Computed values

Y2BiO2 in #139, at a pressure of 2.5 GPa; GGA-PBEsol; volume 19.0 Å³/atom
Zr2CoPtCu2In2 in #115, in the Zr2CoPtCu2Al2 lattice; HISS; calculated band gap 0.00 eV
Cs2Rb2Ag2PAs in #6; OFR2; calculated smallest direct gap 1.182 eV
β-Lu2Si2O7, at a pressure of 3 GPa; r²SCAN; volume 12.3 Å³/atom [experiment: Lu2Si2O7 (C2/m) at ambient pressure: volume 12.51 Å³/atom (293 K, diffraction)]
SrLi4P2 in #65; r²SCAN+D3(BJ); density of states within about 0.2 eV of the Fermi level 0.087 states/eV per atom
BaReF6 in #148; DD-RSH-CAM; calculated band gap 8.86 eV
NaInGeS4 in #82; PET-OMAD-S+D3(BJ) (machine-learned potential); formation energy -0.72 eV/atom
K3TaSeTe3 in #160; revM11; calculated band gap 6.28 eV